Computed values

PBE run on LaSc2Al6 (I41/amd) finished: bulk modulus K = 78 GPa
r²SCAN+rVV10 run on Cl2 O2 Sr3 (#166) finished: bulk modulus K = 35 GPa
r²SCAN+rVV10 run on Ca1 H2 Hf1 O4 (#43) finished: bulk modulus K = 131 GPa
r2SCAN run on Ba2 K2 O12 W3 (#1) finished: bulk modulus K = 26 GPa
PBE run on Gd2 Mg1 Si2 (#127) finished: bulk modulus K = 73 GPa
r2SCAN run on Al2 Cr1 Li3 O6 (#12) finished: bulk modulus K = 151 GPa
PBE run on Eu1 Mg1 Zn1 (#62) finished: bulk modulus K = 32 GPa
r2SCAN run on ScCoIn2 (Cmcm) finished: bulk modulus K = 86 GPa
r2SCAN run on ordered YMg₀.₅Cd₀.₅ (#225), treated as non-magnetic finished: bulk modulus K = 52 GPa
PBE run on Ce1 Pt1 (#63) finished: bulk modulus K = 95 GPa
r2SCAN run on Ge2 Hf2 Mo1 (#127) finished: bulk modulus K = 172 GPa
r2SCAN run on B3 Re6 Ta1 (#186) finished: bulk modulus K = 362 GPa
r2SCAN run on Cr1 Mg1 Pd2 Ti2 (#123) finished: bulk modulus K = 113 GPa
r2SCAN run on MoH (Fm-3m) finished: bulk modulus K = 268 GPa
r2SCAN run on B1 Ga1 Mn1 (#65) finished: bulk modulus K = 133 GPa
r2SCAN run on IrPb2 (I4/mcm) finished: bulk modulus K = 98 GPa
r²SCAN+rVV10 run on Nb9O18I10 (C2/m), no spin finished: bulk modulus K = 22 GPa
r2SCAN run on Sc3MgAu2In3 (P-62m), no spin finished: bulk modulus K = 84 GPa
r2SCAN run on Ni2 Re3 V1 (#189) finished: bulk modulus K = 305 GPa
r²SCAN+rVV10 run on Ag1 Cu2 Li1 O4 (#12) finished: bulk modulus K = 87 GPa
r²SCAN+rVV10 run on lead(II) oxide (PbO) (#31) finished: bulk modulus K = 27 GPa [experiment: PbO (massicot, Pbcm): bulk modulus = 22.7 GPa (single crystal, isothermal, single-crystal XRD compression)]
r2SCAN run on Ti3AlC (Pm-3m) finished: bulk modulus K = 162 GPa [experiment: bulk modulus = 140.4 GPa (powder)]
PBE run on Co1 Ni1 O2 (#166) finished: bulk modulus K = 201 GPa
r2SCAN run on Cs2 F6 Pb1 Sn1 (#225) finished: bulk modulus K = 47 GPa
r2SCAN run on LuF3 (Pnma), no spin finished: bulk modulus K = 80 GPa
r²SCAN+rVV10 run on Cs2 S6 Sb2 Sn1 (#147) finished: bulk modulus K = 31 GPa
r2SCAN run on Au3 Gd1 (#221) finished: bulk modulus K = 104 GPa
r2SCAN run on Ag1 Au1 (#141) finished: bulk modulus K = 126 GPa
r2SCAN run on Li2ThGe2 (P4/nmm), no spin finished: bulk modulus K = 67 GPa
r2SCAN run on F6 Sc1 W1 (#225) finished: bulk modulus K = 104 GPa
r²SCAN+rVV10 run on Hg2CdTe3 (Cmc21) finished: bulk modulus K = 43 GPa
r2SCAN run on Gd2Ir3PtSi4 (P-4m2) finished: bulk modulus K = 178 GPa